Benchmark for elpasolite-type (NH4)2NaAlF6

Volume. Calculations give 8.13 Å³/atom with r²SCAN. Experiment gives 8.07 Å³/atom (295 K, diffraction).